DFT results

## Cs2Rb2PI [No. 166]
PBE+D3(BJ) results
shear modulus (VRH average): 3.24 GPa
E_Hill: 8.64 GPa
elastic tensor component C11: 14.31 GPa
elastic tensor component C12: 8.66 GPa
elastic tensor component C13: 6.03 GPa
elastic tensor component C33: 9.92 GPa

## SnMgO3 [No. 155]
SevenNet-l3i5 (machine-learned potential) results
shear modulus (VRH average): 71.42 GPa
E_Hill: 183.8 GPa
elastic tensor component C11: 249.8 GPa
elastic tensor component C12: 107.6 GPa
elastic tensor component C13: 84.71 GPa
elastic tensor component C33: 241.2 GPa

## GaBN2 [No. 115]
PET-OMAD-S (machine-learned potential) results
shear modulus (VRH average): 168.9 GPa
E_Hill: 415.6 GPa
elastic tensor component C11: 507.5 GPa
elastic tensor component C12: 69.04 GPa
elastic tensor component C13: 169.3 GPa
elastic tensor component C33: 492.3 GPa

## Al2NAs [No. 156]
PET-OMAD-S (machine-learned potential) results
shear modulus (VRH average): 31.30 GPa
E_Hill: 84.93 GPa
elastic tensor component C11: 129.6 GPa
elastic tensor component C12: 82.08 GPa
elastic tensor component C13: 69.50 GPa
elastic tensor component C33: 198.3 GPa

## NiO [R-3m]
PBE+U results
shear modulus (VRH average): 105.4 GPa
E_Hill: 268.4 GPa
elastic tensor component C11: 335.5 GPa
elastic tensor component C12: 126.2 GPa
elastic tensor component C13: 132.9 GPa
elastic tensor component C33: 317.3 GPa
expt.: shear modulus 89.5 GPa (trigonal, single crystal, 300 K, Hill average from single-crystal constants, ultrasonic pulse), Young's modulus 231.9 GPa (single crystal, 298 K, Voigt-Reuss-Hill average of measured pseudocubic elastic constants)

## Sn3S2Se4 [P3m1]
PET-OMAD-S+D3(BJ) (machine-learned potential) results
remark: doubtful: it relaxed to a cell whose proportions differ from the given one's by over 8%
shear modulus (VRH average): 22.04 GPa
E_Hill: 56.49 GPa
elastic tensor component C11: 113.1 GPa
elastic tensor component C12: 38.87 GPa
elastic tensor component C13: 29.30 GPa
elastic tensor component C33: 36.30 GPa

## Na3AsSe4 [No. 217], in the Na3PSe4 lattice
PET-OMAD-S (machine-learned potential) results
shear modulus (VRH average): 9.42 GPa
E_Hill: 25.12 GPa
elastic tensor component C11: 46.28 GPa
elastic tensor component C12: 14.33 GPa
elastic tensor component C44: 6.52 GPa
ν_H: 0.332

## C40 TaSi2
PET-OMAD-S (machine-learned potential) results
shear modulus (VRH average): 127.2 GPa
E_Hill: 308.6 GPa
energy relative to the P6422 phase: -0.44 meV/atom
ν_H: 0.213
longitudinal sound velocity v_l (polycrystalline): 6.167 km s⁻¹
S-wave velocity of the polycrystalline material: 3.724 km s⁻¹
expt.: shear modulus 151 GPa (295 K, resonant ultrasound spectroscopy), Young's modulus 357 GPa, Poisson's ratio 0.19 (295 K, resonant ultrasound)

## ordered Cd3Sb1.5As0.5 [No. 166]
MACE-MPA-0 (machine-learned potential) results
shear modulus (VRH average): 5.33 GPa
E_Hill: 15.20 GPa
elastic tensor component C11: 38.39 GPa
elastic tensor component C12: 29.79 GPa
elastic tensor component C13: 30.86 GPa
elastic tensor component C33: 49.58 GPa

## MgGeN2 [No. 156]
PET-OMat-S (machine-learned potential) results
shear modulus (VRH average): 71.12 GPa
E_Hill: 179.5 GPa
elastic tensor component C11: 229.1 GPa
elastic tensor component C12: 91.25 GPa
elastic tensor component C13: 51.41 GPa
elastic tensor component C33: 286.8 GPa

## IrCoSr3O6 [No. 167]
CHGNet 0.3.0 (machine-learned potential) results
shear modulus (VRH average): 29.97 GPa
E_Hill: 80.88 GPa
elastic tensor component C11: 130.2 GPa
elastic tensor component C12: 71.40 GPa
elastic tensor component C13: 64.03 GPa
elastic tensor component C33: 146.7 GPa

## ordered Ge0.8Sn0.2 [No. 119]
GFN1-xTB (tight binding) results
shear modulus (VRH average): 27.65 GPa
E_Hill: 72.98 GPa
elastic tensor component C11: 104.2 GPa
elastic tensor component C12: 45.08 GPa
elastic tensor component C13: 53.34 GPa
elastic tensor component C33: 95.76 GPa

## Si3As4 [No. 215]
PET-OMat-S (machine-learned potential) results
shear modulus (VRH average): 40.06 GPa
E_Hill: 96.78 GPa
elastic tensor component C11: 90.23 GPa
elastic tensor component C12: 37.73 GPa
elastic tensor component C44: 53.19 GPa
ν_H: 0.208

## HgZn5S3Te3 [No. 156]
Stillinger-Weber (force field) results
shear modulus (VRH average): 32.29 GPa
E_Hill: 85.97 GPa
elastic tensor component C11: 148.5 GPa
elastic tensor component C12: 75.38 GPa
elastic tensor component C13: 53.49 GPa
elastic tensor component C33: 115.2 GPa

## ordered Zn0.5Cd0.5Ga2Se4 [No. 5]
PET-MAD-S 1.6 (machine-learned potential) results
shear modulus (VRH average): 23.54 GPa
E_Hill: 58.88 GPa
ν_H: 0.251
longitudinal sound velocity v_l (polycrystalline): 3.716 km s⁻¹
S-wave velocity of the polycrystalline material: 2.143 km s⁻¹
θ_D^el: 241.7 K

## Sc2GaAlN4 [C2/m]
PET-OMat-S (machine-learned potential) results
shear modulus (VRH average): 113.2 GPa
E_Hill: 286.3 GPa

## FeRuSe4 [No. 10]
r2SCAN meta-GGA results
shear modulus (VRH average): 94.44 GPa
E_Hill: 228.6 GPa
ν_H: 0.210
longitudinal sound velocity v_l (polycrystalline): 5.862 km s⁻¹
S-wave velocity of the polycrystalline material: 3.551 km s⁻¹

## BiSbSe3 [No. 160]
DFT-LDA results
shear modulus (VRH average): 29.45 GPa
E_Hill: 73.12 GPa
elastic tensor component C11: 101.0 GPa
elastic tensor component C12: 27.89 GPa
elastic tensor component C13: 30.52 GPa
elastic tensor component C33: 58.00 GPa

## Nb2PbCaO6 [No. 123]
MACE-MPA-0 (machine-learned potential) results
shear modulus (VRH average): 50.70 GPa
E_Hill: 138.5 GPa
energy relative to the P4mm phase: 3.36 meV/atom
ν_H: 0.365
longitudinal sound velocity v_l (polycrystalline): 6.057 km s⁻¹
S-wave velocity of the polycrystalline material: 2.789 km s⁻¹

## ZrTiCl8 [P2]
PBE+D3(BJ) results
shear modulus (VRH average): 6.83 GPa
E_Hill: 17.32 GPa
ν_H: 0.269

## ordered Ta0.75Nb0.25N [No. 15]
PET-OMat-S (machine-learned potential) results
shear modulus (VRH average): 178.2 GPa
E_Hill: 455.8 GPa
max. Γ phonon freq. (computed cell): 637.1 cm^-1
ΔE vs. Imm2 order: -1.410 meV/atom
ν_H: 0.279
longitudinal sound velocity v_l (polycrystalline): 6.611 km s⁻¹

## GaOsBa2O6 [No. 225]
MACE-MPA-0 (machine-learned potential) results
remark: not the ground state
shear modulus (VRH average): 63.57 GPa
E_Hill: 164.6 GPa
elastic tensor component C11: 190.2 GPa
elastic tensor component C12: 104.8 GPa
elastic tensor component C44: 83.04 GPa
ν_H: 0.294

## SnIrSr2O6 [No. 123]
SevenNet-0 (machine-learned potential) results
shear modulus (VRH average): 64.45 GPa
E_Hill: 168.4 GPa
elastic tensor component C11: 252.6 GPa
elastic tensor component C12: 94.75 GPa
elastic tensor component C13: 84.56 GPa
elastic tensor component C33: 272.2 GPa

## V6CN2 [P312]
PET-MAD-S 1.6 (machine-learned potential) results
shear modulus (VRH average): 126.7 GPa
E_Hill: 325.4 GPa
elastic tensor component C11: 412.0 GPa
elastic tensor component C12: 161.1 GPa
elastic tensor component C13: 182.2 GPa
elastic tensor component C33: 392.2 GPa

## Mn2STe [Pm]
PET-OMat-S (machine-learned potential) results
remark: doubtful: it relaxed to a cell whose proportions differ from the given one's by over 8%
shear modulus (VRH average): 6.69 GPa
E_Hill: 18.51 GPa
ν_H: 0.384
longitudinal sound velocity v_l (polycrystalline): 2.892 km s⁻¹
S-wave velocity of the polycrystalline material: 1.255 km s⁻¹
θ_D^el: 141.8 K

## SnPbNb6 [No. 200]
PET-OMAD-S (machine-learned potential) results
shear modulus (VRH average): 45.12 GPa
E_Hill: 123.2 GPa
elastic tensor component C11: 241.0 GPa
elastic tensor component C12: 107.1 GPa
elastic tensor component C44: 34.48 GPa

## NbTiNO3 [No. 4]
DFT (PBEsol) results
shear modulus (VRH average): 110.6 GPa
E_Hill: 285.8 GPa
ν_H: 0.292
longitudinal sound velocity v_l (polycrystalline): 8.234 km s⁻¹
S-wave velocity of the polycrystalline material: 4.465 km s⁻¹

## ordered Si0.5Ge0.5 [No. 194]
PET-OMAD-S (machine-learned potential) results
shear modulus (VRH average): 27.41 GPa
E_Hill: 73.94 GPa
energy relative to zinc blende: 262.5 meV/atom

## ordered AlP0.5As0.5 [No. 160]
MACE-MPA-0 (machine-learned potential) results
shear modulus (VRH average): 39.01 GPa
E_Hill: 102.4 GPa
elastic tensor component C11: 152.0 GPa
elastic tensor component C12: 64.47 GPa
elastic tensor component C13: 55.79 GPa
elastic tensor component C33: 162.3 GPa

## GaCr2As [No. 4]
PET-OMat-S (machine-learned potential) results
shear modulus (VRH average): 73.60 GPa
E_Hill: 177.4 GPa
ν_H: 0.205
longitudinal sound velocity v_l (polycrystalline): 5.258 km s⁻¹
S-wave velocity of the polycrystalline material: 3.203 km s⁻¹
θ_D^el: 433.1 K

## CuPt-ordered Ga2PAs [R3m], on the lattice of Al2PAs
MACE-MPA-0 (machine-learned potential) results
shear modulus (VRH average): 40.55 GPa
E_Hill: 103.8 GPa
elastic tensor component C11: 139.8 GPa
elastic tensor component C12: 52.42 GPa
elastic tensor component C13: 45.04 GPa
elastic tensor component C33: 145.1 GPa

## GaAs [No. 166]
GFN1-xTB (tight binding) results
shear modulus (VRH average): 25.55 GPa
E_Hill: 65.21 GPa
energy relative to zinc blende: 139.2 meV/atom
ν_H: 0.276
Vickers hardness H_V from an empirical formula: 3.858 GPa
longitudinal sound velocity v_l (polycrystalline): 4.185 km s⁻¹
expt.: GaAs (F-43m): shear modulus 47 GPa (polycrystal, 298 K), Young's modulus 116 GPa, longitudinal speed of sound 5.09 km/s (298 K); GaAs (sphalerite, F-43m): Poisson's ratio 0.29, Knoop hardness 7.5 GPa (single crystal, 25 g load, varies with orientation)